First-principles data

| Crystal | Symmetry | System | Theory | Remark | Result | experimental value |
|---|---|---|---|---|---|---|
| PtPd3In4 | R3, #146 | Cu_{Pd}, 1 of 12 replaced | DFT (r2SCAN) | doubtful | density of states within about 0.4 eV of the Fermi level 0.213 states/eV per atom | - |
| Co3Ag2 | P3m1, #156 | - | DFT-LDA | doubtful: the run may have ended in a false, metastable or unconverged electronic or spin state | density of states within about 0.4 eV of the Fermi level 0.987 states/eV per atom; spin polarisation near the Fermi level -8.09 %; largest spin moment on one atom 1.783 μB | - |
| MgZn5S5Se | P3m1, #156 | neutral Zn_{Mg}, supercell size: 48 atoms | DFT (PBEsol) | - | calculated widest gap near the Fermi level 1.548 eV; calculated gap between filled and empty levels 1.548 eV | - |
| CaAg2Ga(100) | Pnma, #62 | film thickness 11.6 Å | hybrid DFT (HSE06) | - | calculated band gap 0.0 eV | - |
| BaAu4As2 | C2/m | (100) surface, 12.0 Å film | AM05 | - | work function 3.6 eV | - |
| Sc3Te | Cmcm, #63 | - | DFT (r2SCAN) | - | energy of formation -0.7 eV/atom | - |
| Cr2O3 | - | (010) slab, around 8 angstroms thick, outermost chromium swapped out for manganese | hybrid DFT (HSE06) | - | largest spin moment on one atom 3.812 μB | - |
| Hf3TaRh2 | P4/mmm | - | r2SCAN+SOC | - | density of states within about 0.2 eV of the Fermi level 0.616 states/eV per atom | - |
| Co3Ni3In2 | Fmmm, #69 | - | SevenNet-0 (machine-learned potential) | - | energy of formation 0.1 eV/atom | - |
| In5Ga2AsSb6 | Cm, #8 | neutral Va_{Ga} (next to 1 As and 3 Sb), supercell size: 42 atoms | hybrid DFT (HSE06) | doubtful | net spin moment of the cell 0.499 μB; largest spin moment on one atom 0.030 μB | - |
| BaRhIrSn2(100) | P4/nmm, #129 | film thickness 9.2 Å | SevenNet-0 (machine-learned potential) | - | surface energy 0.7 J/m2 | - |
| Sr2AuAl7 | P4mm | Ga substituting for Al (site 1 of 5), 1 in 28 | r2SCAN+rVV10 | - | substitution energy -0.3 eV | - |
| K4BiSb3S4Se4 | Cm | - | DFT (PBEsol) | - | mean distance from Bi to its 6 nearest neighbours 2.870 Å; mean distance from Sb to its 6 nearest neighbours 2.831 Å | - |
| GaInSe3 | Cmc21 | - | r2SCAN+D3(BJ) | - | energy of formation -0.7 eV/atom | - |
| CaLaCuTe3(010) | P2_1/m, #11 | film thickness 8.6 Å | DFT (r2SCAN) | - | ionization energy 4.7 eV | - |
| YbGa2Al2(100) | I4/mmm, #139 | film thickness 6.2 Å | DFT (PBEsol) | - | work function 4.3 eV | - |
| Hf5CN4 | I4/mmm, #139 | - | r2SCAN+SOC | - | density of states within about 0.2 eV of the Fermi level 0.265 states/eV per atom | - |
| LiCaGaF6 | P312 | neutral F interstitial, 27-atom cell, from the pure elements | DFT (PBEsol) | - | defect formation energy 0.9 eV | - |
| MgTl2SiTe3Se | Cm | - | PET-OMat-S (machine-learned potential) | - | energy of formation -0.5 eV/atom | - |
| Ca2CdI6 | P-31m | sheet, 1 layer | DFT-LDA | - | mean electron mass 0.81 m_e | - |
| Ca2Mg3La | P4/mmm | (101) surface, 11.1 Å film | DFT-LDA | - | work function 3.1 eV | - |
| orthorhombic MgSnN2 | - | - | r2SCAN+rVV10 | - | calculated band gap 1.6 eV | MgSnN2 (alloy, Fm-3m): band gap = 2.3 eV |
| Hf2WTiO8 | C2, #5 | S_{O} (next to 2 Hf and 1 W), 1 of 24 replaced | hybrid DFT (HSE06) | - | net spin moment of the cell 6 μB | - |
| A15 Nb3Al | Pm-3n | As substituting for Nb, 1 in 24 | DFT (r2SCAN) | - | lattice constant a 5.182 Å; mean distance from the doped site to its 14 nearest neighbours 3.058 Å; change in volume per atom -0.030 % | - |